Simulation summary

crystal  space group  case  method  remark  result  measured
chrome carbide (Cr3C2)  #63  uniaxial strain ∥ [010]: +2.4%  r2SCAN  -  unit-cell parameter a 2.797 Å; length of lattice vector b 9.392 Å; lattice constant c 6.787 Å; mass density 6.708 g/cm³; ⟨d_NN⟩ 1.961 Å; shortest center-to-vertex distance in the Cr coordination polyhedron 1.937 Å  unstrained Cr3C2 (orthorhombic, Pnma): density 6.68 g/cm³ (X-ray density)
ZrNbCN  #51  (001) biaxial strain, ε = +1%  r2SCAN  -  unit-cell parameter a 5.481 Å; length of lattice vector b 3.163 Å; lattice constant c 5.462 Å; mass density 7.370 g/cm³; ⟨d_NN⟩ 2.267 Å; shortest center-to-vertex distance in the C coordination polyhedron 2.268 Å  -
Ta2VO6  #136  (001) biaxial strain, ε = +1%  r2SCAN  not the ground state  unit-cell parameter a 4.827 Å; lattice constant c 9.061 Å; mass density 8.005 g/cm³; ⟨d_NN⟩ 2.001 Å; shortest center-to-vertex distance in the Ta coordination polyhedron 1.980 Å; maximum first-shell bond length around tantalum 2.014 Å  unstrained Ta2VO6 (trirutile, P42/mnm): a = 4.758, c = 9.159 Å
ScZr2Au3Al3  #38  -  r2SCAN  -  unit-cell parameter a 4.114 Å; length of lattice vector b 11.78 Å; lattice constant c 6.872 Å; mass density 8.972 g/cm³; ⟨d_NN⟩ 2.704 Å; shortest center-to-vertex distance in the Zr coordination polyhedron 2.874 Å  -
Sr3MoO6  #14  P = 6 GPa  r2SCAN  -  unit-cell parameter a 5.731 Å; length of lattice vector b 5.998 Å; lattice constant c 10.02 Å; mass density 5.354 g/cm³; ⟨d_NN⟩ 2.069 Å; shortest center-to-vertex distance in the O coordination polyhedron 1.912 Å  -
W4IrPt3  #42  uniaxial strain ∥ [010]: -1.6%  r2SCAN  -  unit-cell parameter a 5.512 Å; length of lattice vector b 8.817 Å; lattice constant c 9.925 Å; mass density 20.83 g/cm³; ⟨d_NN⟩ 2.727 Å; shortest center-to-vertex distance in the W coordination polyhedron 2.724 Å  -
alpha-titanium aluminum carbide 312  -  (11-20) biaxial strain, ε = -1%  r2SCAN  -  unit-cell parameter a 3.049 Å; lattice constant c 18.45 Å; mass density 4.320 g/cm³; ⟨d_NN⟩ 2.212 Å; shortest center-to-vertex distance in the C coordination polyhedron 2.058 Å; maximum first-shell bond length around carbon 2.190 Å  unstrained Ti3AlC2 (P63/mmc): a = 3.079, c = 18.589 Å (polycrystal, Rietveld refinement), density 4.21 g/cm³
MgB4  Pnma  +2.4% biaxial strain in the (001) plane  HSE06  -  unit-cell parameter a 5.581 Å; length of lattice vector b 4.478 Å; lattice constant c 7.282 Å; mass density 2.465 g/cm³; ⟨d_NN⟩ 1.855 Å; shortest center-to-vertex distance in the Mg coordination polyhedron 2.352 Å  MgB4 (Pnma): a = 5.464, b = 4.428, c = 7.472 Å (diffraction, on the paper's own axes); unstrained MgB4 (Pnma): density 2.495 g/cm³ (pycnometry)
Y4SnPTe2  #74  -  r2SCAN  -  unit-cell parameter a 8.598 Å; length of lattice vector b 12.18 Å; lattice constant c 8.606 Å; mass density 5.607 g/cm³; ⟨d_NN⟩ 3.009 Å  -
Mg2LaRh  #63  -  PBEsol  -  unit-cell parameter a 4.051 Å; length of lattice vector b 10.29 Å; lattice constant c 8.586 Å; mass density 5.389 g/cm³; ⟨d_NN⟩ 2.787 Å  -
Ag2Sb2MnSe6  #12  -  r2SCAN  -  unit-cell parameter a 6.850 Å; length of lattice vector b 11.72 Å; lattice constant c 7.001 Å; mass density 6.241 g/cm³; ⟨d_NN⟩ 2.703 Å  -
Ca8Zn6CdGa  #65  -  r2SCAN  doubtful: the k-mesh, or the interpolation on it, may be too coarse  unit-cell parameter a 7.385 Å; length of lattice vector b 14.72 Å; lattice constant c 7.309 Å  -
NbVRu4Zn2  #123  uniaxial strain ∥ [110]: +1%  r2SCAN  -  unit-cell parameter a 3.087 Å; lattice constant c 11.79 Å; mass density 10.03 g/cm³; ⟨d_NN⟩ 2.615 Å; shortest center-to-vertex distance in the Nb coordination polyhedron 2.660 Å; maximum first-shell bond length around niobium 2.680 Å  -
NiTa2Cl12  #2  uniaxial strain ∥ [100]: -1.2%  r2SCAN+rVV10  -  unit-cell parameter a 5.943 Å; length of lattice vector b 6.489 Å; lattice constant c 10.62 Å; mass density 4.037 g/cm³; ⟨d_NN⟩ 2.334 Å; shortest center-to-vertex distance in the Ta coordination polyhedron 2.261 Å  -
VTiTaGe3  #44  P = 15 GPa  r2SCAN  -  unit-cell parameter a 3.539 Å; length of lattice vector b 4.997 Å; lattice constant c 10.50 Å; mass density 8.900 g/cm³; ⟨d_NN⟩ 2.460 Å; shortest center-to-vertex distance in the Ge coordination polyhedron 2.415 Å  -
Ni4Cu3  I4/mmm  -  r2SCAN  -  unit-cell parameter a 2.482 Å; lattice constant c 24.74 Å; mass density 9.271 g/cm³; ⟨d_NN⟩ 2.448 Å; shortest center-to-vertex distance in the Cu coordination polyhedron 2.482 Å; maximum first-shell bond length around copper 2.537 Å  -
AgNa2AsS4  Pmn21  -  r2SCAN  -  unit-cell parameter a 7.868 Å; length of lattice vector b 7.424 Å; lattice constant c 6.796 Å; mass density 2.987 g/cm³; ⟨d_NN⟩ 2.354 Å  -
Li5HCl4  I4/mmm  -  HSE06  -  unit-cell parameter a 3.532 Å; lattice constant c 24.96 Å; mass density 1.893 g/cm³; ⟨d_NN⟩ 2.302 Å; shortest center-to-vertex distance in the H coordination polyhedron 2.046 Å; maximum first-shell bond length around hydrogen 2.046 Å  -
Au2GaSn2  #36  uniaxial strain ∥ [010]: +2.4%  r2SCAN  -  unit-cell parameter a 4.269 Å; length of lattice vector b 13.33 Å; lattice constant c 8.507 Å; mass density 9.616 g/cm³; ⟨d_NN⟩ 2.685 Å; shortest center-to-vertex distance in the Ga coordination polyhedron 2.626 Å  -
ZrCuGe2  #129  -  r2SCAN  -  unit-cell parameter a 3.787 Å; lattice constant c 9.196 Å; mass density 7.558 g/cm³; ⟨d_NN⟩ 2.601 Å  -
ordered Sn0.5Si6.5Pb  #111  (001) biaxial strain, ε = -2.4%  r2SCAN  -  unit-cell parameter a 5.529 Å; lattice constant c 11.63 Å; mass density 4.195 g/cm³; ⟨d_NN⟩ 2.398 Å; shortest center-to-vertex distance in the Pb coordination polyhedron 2.569 Å; maximum first-shell bond length around lead 2.578 Å  -
scheelite gadolinium niobate  -  -  PBEsol  -  unit-cell parameter a 5.220 Å; lattice constant c 11.02 Å; mass density 6.947 g/cm³; ⟨d_NN⟩ 1.954 Å; shortest center-to-vertex distance in the Nb coordination polyhedron 1.872 Å; maximum first-shell bond length around niobium 1.872 Å  -
Sn9Si2C  P3m1  -1.6% uniaxial strain along [1-100]  r2SCAN  -  unit-cell parameter a 4.275 Å; lattice constant c 21.72 Å; mass density 5.431 g/cm³; ⟨d_NN⟩ 2.567 Å; shortest center-to-vertex distance in the C coordination polyhedron 2.204 Å; maximum first-shell bond length around carbon 2.204 Å  -
Na2InBiI6  #146  (0001) biaxial strain, ε = -0.5%  HSE06  -  unit-cell parameter a 8.077 Å; lattice constant c 22.58 Å; mass density 4.418 g/cm³; ⟨d_NN⟩ 3.149 Å; shortest center-to-vertex distance in the In coordination polyhedron 3.407 Å; maximum first-shell bond length around indium 3.496 Å  -
ScRhPtSn  #119  -  r2SCAN  -  unit-cell parameter a 4.223 Å; lattice constant c 7.597 Å; mass density 11.32 g/cm³; ⟨d_NN⟩ 2.840 Å; shortest center-to-vertex distance in the Sc coordination polyhedron 2.840 Å; maximum first-shell bond length around scandium 2.986 Å  -
cubic potassium hexabromotellurate  -  -  HSE06  -  unit-cell parameter a 10.87 Å; mass density 3.542 g/cm³; ⟨d_NN⟩ 2.951 Å; shortest center-to-vertex distance in the Br coordination polyhedron 2.696 Å; maximum first-shell bond length around bromine 2.696 Å  a = 10.746 Å (diffraction)
PdSn4  #68  uniaxial strain ∥ [100]: +2%  r2SCAN  -  unit-cell parameter a 6.613 Å; length of lattice vector b 11.61 Å; lattice constant c 6.346 Å; mass density 7.922 g/cm³; ⟨d_NN⟩ 2.815 Å; shortest center-to-vertex distance in the Pd coordination polyhedron 2.815 Å  PdSn4 (Ccce): a = 6.441 Å (298 K, Bond X-ray diffractometry, on the paper's own axes)
V7Cr6  #166  (0001) biaxial strain, ε = +4.5%  r2SCAN  -  unit-cell parameter a 4.903 Å; lattice constant c 24.67 Å; mass density 6.485 g/cm³; ⟨d_NN⟩ 2.413 Å; shortest center-to-vertex distance in the V coordination polyhedron 2.240 Å; maximum first-shell bond length around vanadium 3.056 Å  -
ordered In0.4Ga0.6P0.8As0.2  #8  uniaxial strain ∥ [100]: +1%  HSE06  -  unit-cell parameter a 13.43 Å; length of lattice vector b 3.994 Å; lattice constant c 9.853 Å; mass density 4.615 g/cm³; ⟨d_NN⟩ 2.422 Å; shortest center-to-vertex distance in the Ga coordination polyhedron 2.362 Å  -
B3AlP3As  #25  -  r2SCAN  -  unit-cell parameter a 3.365 Å; length of lattice vector b 3.381 Å; lattice constant c 9.916 Å; mass density 3.346 g/cm³; ⟨d_NN⟩ 2.053 Å  -
double perovskite LiLa2NbO6  -  uniaxial strain ∥ [001]: +1%  r2SCAN  -  unit-cell parameter a 5.622 Å; length of lattice vector b 5.738 Å; lattice constant c 9.798 Å; mass density 6.095 g/cm³; ⟨d_NN⟩ 2.085 Å; shortest center-to-vertex distance in the La coordination polyhedron 2.385 Å  LiLa2NbO6 (P21/c): a = 5.616, b = 5.767 Å (293 K, neutron powder diffraction, on the paper's own axes)
AlCrRh4Ga2  #123  -  PBEsol  -  unit-cell parameter a 4.220 Å; lattice constant c 5.974 Å; mass density 9.832 g/cm³; ⟨d_NN⟩ 2.580 Å; shortest center-to-vertex distance in the Al coordination polyhedron 2.574 Å; maximum first-shell bond length around aluminum 2.574 Å  -